{"compound": "Pd5 Ti3", "space_group": "P4/mmm", "system": "Au_Pd defect (next to 5 Pd and 5 Ti), 1 in 20", "method": "vdW-DF", "electronic DOS in a window of about ±0.4 eV centered on the Fermi energy [states/eV per atom]": 0.808}
{"compound": "Mo1 Nb4 Ta1 W8", "space_group": "Amm2", "method": "WC", "electronic DOS in a window of about ±0.4 eV centered on the Fermi energy [states/eV per atom]": 0.515}
{"compound": "Co1 Fe2 Pd1", "space_group": "Pmma", "method": "MS2", "electronic DOS in a window of about ±0.4 eV centered on the Fermi energy [states/eV per atom]": 0.561, "spin polarisation of the electronic states near the Fermi level [%]": -54.30, "maximum spin magnetic moment on a single atom [Bohr magnetons]": 3.002}
{"compound": "Pb1 Te3 Zr1", "space_group": "R3m", "method": "rev-vdW-DF2", "electronic DOS in a window of about ±0.4 eV centered on the Fermi energy [states/eV per atom]": 0.358}
{"compound": "Ga3 La1 Pd1", "space_group": "I-4m2", "system": "Va_Ga (q = 0) defect (5-fold site), 25-atom cell", "method": "DFT (LDA)", "electronic DOS in a window of about ±0.4 eV centered on the Fermi energy [states/eV per atom]": 0.554}
{"compound": "Hf2 S5 Te1 Zr1", "space_group": "P3m1", "system": "Va_Te (q = 0) defect, 36-atom cell", "method": "PBE+D3(BJ)", "electronic DOS in a window of about ±0.4 eV centered on the Fermi energy [states/eV per atom]": 0.259}
{"compound": "C4 Hf1 Zr3", "space_group": "P4/mmm", "system": "Sc_Zr defect (site 2 of 2), 1 in 12", "method": "DFT-PBEsol", "remark": "doubtful: the k-mesh, or the interpolation on it, may be too coarse", "electronic DOS in a window of about ±0.4 eV centered on the Fermi energy [states/eV per atom]": 0.168}
{"compound": "C15 ZrMo2", "space_group": "Fd-3m", "system": "Ta_Zr defect, 1 in 8", "method": "DFT-PBEsol", "electronic DOS in a window of about ±0.4 eV centered on the Fermi energy [states/eV per atom]": 0.622}
{"compound": "Pt7Au", "space_group": "Fm-3m", "system": "Ni substituting for Pt (next to 12 Pt), 1 in 28", "method": "DFT-r2SCAN", "electronic DOS in a window of about ±0.4 eV centered on the Fermi energy [states/eV per atom]": 1.159, "spin polarisation of the electronic states near the Fermi level [%]": -9.54, "maximum spin magnetic moment on a single atom [Bohr magnetons]": 1.111}
{"compound": "C1 Ge1 Si2", "space_group": "R3m", "method": "DFT-PBEsol", "remark": "doubtful", "electronic DOS in a window of about ±0.4 eV centered on the Fermi energy [states/eV per atom]": 0.260}
{"compound": "Ti4AlSi3", "space_group": "I4/mmm", "system": "Ta substituting for Ti, 6.25% Ta", "method": "DFT-PBE", "electronic DOS in a window of about ±0.4 eV centered on the Fermi energy [states/eV per atom]": 0.624}
{"compound": "Ga4 Ti5", "space_group": "P6_3/mcm", "system": "Hf_Ti defect (14-fold site), 10% Hf", "method": "DFT-PBEsol", "electronic DOS in a window of about ±0.4 eV centered on the Fermi energy [states/eV per atom]": 1.028}
{"compound": "S4 Ta3", "space_group": "C2/m", "method": "DFT (LDA)", "electronic DOS in a window of about ±0.4 eV centered on the Fermi energy [states/eV per atom]": 0.441}
{"compound": "Se8 Ta1 Ti3", "space_group": "P-3m1", "system": "Va_Ti (q = 0) defect (site 2 of 2), 36-atom cell", "method": "PBE+D3(BJ)", "electronic DOS in a window of about ±0.4 eV centered on the Fermi energy [states/eV per atom]": 0.506}
{"compound": "Fe3Sn", "space_group": "P63/mmc", "system": "neutral Fe-on-Sn antisite, 24-atom cell", "method": "DFT-r2SCAN", "electronic DOS in a window of about ±0.4 eV centered on the Fermi energy [states/eV per atom]": 0.605, "spin polarisation of the electronic states near the Fermi level [%]": -43.09, "net spin magnetization integrated over the cell [Bohr magnetons]": 49.49, "maximum spin magnetic moment on a single atom [Bohr magnetons]": 3.062}
{"compound": "tetragonal SrRuO3", "space_group": "I4/mcm", "method": "DFT-PBEsol", "electronic DOS in a window of about ±0.4 eV centered on the Fermi energy [states/eV per atom]": 0.573, "spin polarisation of the electronic states near the Fermi level [%]": -16.95, "maximum spin magnetic moment on a single atom [Bohr magnetons]": 1.103, "measured": "SrRuO3 (Pnma): ordered moment = 1.4 μB (for Ru, neutron powder diffraction)"}
{"compound": "Na2 O1 Sb2 Ti2", "space_group": "I4/mmm", "method": "rSCAN", "electronic DOS in a window of about ±0.4 eV centered on the Fermi energy [states/eV per atom]": 0.444}
{"compound": "Sn4As3", "space_group": "R-3m", "method": "DFT (LDA)", "electronic DOS in a window of about ±0.4 eV centered on the Fermi energy [states/eV per atom]": 0.306}
{"compound": "Hf1 Nb1 O8 Zr2", "space_group": "I-42m", "method": "AM05", "remark": "doubtful", "electronic DOS in a window of about ±0.4 eV centered on the Fermi energy [states/eV per atom]": 0.338}
{"compound": "C4 Hf1 Mo1 Si2", "space_group": "P3m1", "system": "Va_C (q = 0) defect (next to 1 Mo and 3 Si), 32-atom cell", "method": "DFT-r2SCAN", "remark": "doubtful", "electronic DOS in a window of about ±0.4 eV centered on the Fermi energy [states/eV per atom]": 0.189}
{"compound": "TiCu6Al", "space_group": "Pmm2", "system": "neutral Cu-on-Al antisite, 32-atom cell", "method": "DFT-PBEsol", "electronic DOS in a window of about ±0.4 eV centered on the Fermi energy [states/eV per atom]": 0.481}
{"compound": "TiCo2NiSi5", "space_group": "Imm2", "method": "DFT-PBEsol", "electronic DOS in a window of about ±0.4 eV centered on the Fermi energy [states/eV per atom]": 0.390}
{"compound": "Fe", "space_group": "Fm-3m", "system": "H_i (q = 0) defect, 27-atom cell", "method": "DFT-PBEsol", "electronic DOS in a window of about ±0.4 eV centered on the Fermi energy [states/eV per atom]": 1.557, "spin polarisation of the electronic states near the Fermi level [%]": -0.09}
{"compound": "Ge2SbGaTe5", "space_group": "P3m1", "system": "neutral Sb vacancy, 36-atom cell", "method": "rev-vdW-DF2", "remark": "doubtful", "electronic DOS in a window of about ±0.4 eV centered on the Fermi energy [states/eV per atom]": 0.420}
{"compound": "C1 Ge1 Si6", "space_group": "R3", "method": "PBE+D2", "electronic DOS in a window of about ±0.4 eV centered on the Fermi energy [states/eV per atom]": 0.150}
{"compound": "VAs", "space_group": "P63/mmc", "method": "DFT-PBE", "electronic DOS in a window of about ±0.4 eV centered on the Fermi energy [states/eV per atom]": 0.722}
{"compound": "CsCl-type ScAl", "method": "DFT-r2SCAN", "electronic DOS in a window of about ±0.4 eV centered on the Fermi energy [states/eV per atom]": 0.447}
{"compound": "HfTiSSe3", "space_group": "P3m1", "system": "neutral S vacancy, 24-atom cell", "method": "optB88-vdW", "electronic DOS in a window of about ±0.4 eV centered on the Fermi energy [states/eV per atom]": 0.367}
{"compound": "Ba1 Nb2 O6 Sr1", "space_group": "I4/mmm", "system": "Fe_Nb defect, 1 in 6", "method": "DFT (LDA)", "remark": "doubtful", "electronic DOS in a window of about ±0.4 eV centered on the Fermi energy [states/eV per atom]": 0.233, "spin polarisation of the electronic states near the Fermi level [%]": -16.25, "net spin magnetization integrated over the cell [Bohr magnetons]": 3.996, "maximum spin magnetic moment on a single atom [Bohr magnetons]": 3.348}
{"compound": "B2 Ru3 Y1", "space_group": "P6/mmm", "system": "Lu_Y defect, 25% Lu", "method": "DFT-PBEsol", "electronic DOS in a window of about ±0.4 eV centered on the Fermi energy [states/eV per atom]": 0.657}
{"compound": "K1 Na1 Pb7", "space_group": "P3m1", "method": "DFT-r2SCAN", "electronic DOS in a window of about ±0.4 eV centered on the Fermi energy [states/eV per atom]": 0.476}
{"compound": "S4 Ta1 W1", "system": "Cl_S defect (next to 1 Ta and 2 W) in a sheet, 12.5% Cl", "method": "DFT-r2SCAN", "electronic DOS in a window of about ±0.4 eV centered on the Fermi energy [states/eV per atom]": 0.240}